DFT (PBEsol) run on Sn [P63/mmc] finished: density of states within about 0.2 eV of the Fermi level = 0.047 states/eV per atom, energy relative to the diamond structure = 6.11 meV/atom
DFT (PBE) run on rock-salt scandium mononitride, (001) plane strained biaxially by +3.6% finished: volume = 12.1 Å³/atom; vs expt.: unstrained ScN (Fm-3m): volume = 11.39 Å³/atom (diffraction)
DFT-LDA run on Pb5Ge2Si5 [P3m1], at p = 4 GPa finished: change in volume = -6.453 %
DFT (PBEsol) run on ZrNi4As2 [P42/mnm], (001) plane strained biaxially by +1% finished: lattice constant a = 7.062 Å, lattice constant c = 3.680 Å, density = 8.610 g/cm³, mean distance to the nearest neighbour = 2.406 Å, shortest distance from Zr to its first shell of neighbours = 2.830 Å, longest distance from Zr to its first shell of neighbours = 3.110 Å